First-principles data

[sX-LDA] MgZr2C (P6_3/mmc): calculated bandgap energy = 0.00 eV
[r²SCAN] In4GaP2Sb3 (R3m), +1.6% biaxial strain in the (0001) plane: cell parameter a = 4.461 Å, length of lattice vector c = 53.49 Å, mass density = 5.166 g cm⁻³, average nearest-neighbour interatomic distance = 2.651 Å, min. P–1NN distance = 2.558 Å, maximum first-shell bond length around phosphorus = 2.677 Å
[LDA] PtAu2Zn (I-4m2): electronic DOS in a window of about ±0.2 eV centered on the Fermi energy = 0.251 states/eV per atom, average electron speed at the Fermi level = 10.30 10⁵ m/s
[r²SCAN] YNiGe2 (R-3m): E_f = -0.69 eV/atom
[SCAN+rVV10] Sc3PdN (I4/mcm): electronic DOS in a window of about ±0.2 eV centered on the Fermi energy = 0.960 states/eV per atom
[DD-RSH-CAM] Li4NI (R-3m), lattice fixed to that of Li4NBr: calculated direct band gap = 3.820 eV
[PBEsol] HfTa3Rh4 (Cm), +0.8% biaxial strain in the (001) plane: maximum first-shell bond length around rhodium = 3.241 Å, ε⊥ (normal to the (001) plane) = -0.661 %
[optPBE-vdW] AuSCl (P-1): average volume per atom = 25.3 Å³ per atom
[r²SCAN] NbTiFe (Imma) (remark: doubtful): average volume per atom = 15.3 Å³ per atom
[r²SCAN+rVV10] Ti2Rh2CoNi3 (Fmmm): electronic DOS in a window of about ±0.4 eV centered on the Fermi energy = 0.557 states/eV per atom, degree of spin polarisation around EF = -47.82 %, largest on-site spin moment = 1.566 μB, mixing energy relative to TiRhCo2 and TiRhNi2 in the P4/mmm structure = -23.89 meV per atom
[HSE03+SOC] AgCd (P4/mmm): electronic DOS in a window of about ±0.2 eV centered on the Fermi energy = 0.237 states/eV per atom, average electron speed at the Fermi level = 16.43 10⁵ m/s
[PBEsol+DMFT] V4SnN2O (P-6m2): maximum long-time d-shell magnetic moment in the paramagnetic phase = 0.501 μB, highest instantaneous on-site magnetic moment of the d electrons = 1.807 μB, quasiparticle mass enhancement factor m*/mb = 1.549
[r²SCAN] Mo4InC2As (P-6m2): E_f = -0.09 eV/atom
[HSE06+BSE] BaB2GeO6 (R-3), uniaxially strained by +0.75% along [0001]: binding energy E_bind of the lowest momentum-direct exciton = 1.065 eV, lowest bright exciton energy = 5.724 eV, n_BSE(589 nm) = 1.855
[r²SCAN] Hf2Mo (I4/mmm), lattice fixed to that of Nb2Mo: calculated bandgap energy = 0.00 eV
[Stillinger-Weber (force field)] Zn3SeS2 (Cc): average volume per atom = 21.0 Å³ per atom
[PBEsol] Na2LaInTe4 (P2/m): incompressibility = 29 GPa
[PET-OMAD-S (machine-learned potential)] Pt4Pd3Au5 (Cm): incompressibility = 207 GPa
[PBEsol] MgLu2GeO6 (R3), (0001) biaxial strain, ε = +1.2%: energy difference ΔE with respect to the unstrained lattice = 3.680 meV per atom, average in-plane normal stress (+ tensile, − compressive) = 4.384 GPa
[PET-OMat-S (machine-learned potential)] wurtzite zinc(II) sulfide (P6_3mc), uniaxially strained by +2.25% along [1-100]: average volume per atom = 20.4 Å³ per atom; vs expt.: unstrained ZnS (P63mc): volume 19.81 Å³/atom (diffraction)
[r²SCAN] TaMoB2 (Amm2): electronic DOS in a window of about ±0.2 eV centered on the Fermi energy = 0.362 states/eV per atom, average electron speed at the Fermi level = 5.867 10⁵ m/s, direction-averaged ωp = 6.015 eV, bulk resistivity × MFP, directional mean = 9.320 10⁻¹⁶ Ω m²
[PBEsol] InNbO4 (indium orthoniobate) (Cmcm): average volume per atom = 14.8 Å³ per atom; vs expt.: InNbO4 (P2/c): volume 11.96 Å³/atom (diffraction)
[MS-PBEl] Zr2AlSi2 (Immm): E_f = -0.74 eV/atom
[MACE-MPA-0 (machine-learned potential)] SrLaAsS (R3m), under +1.8% shear between [11-20] and [0001]: energy difference ΔE with respect to the unstrained lattice = 1.201 meV per atom, shear stress = 0.737 GPa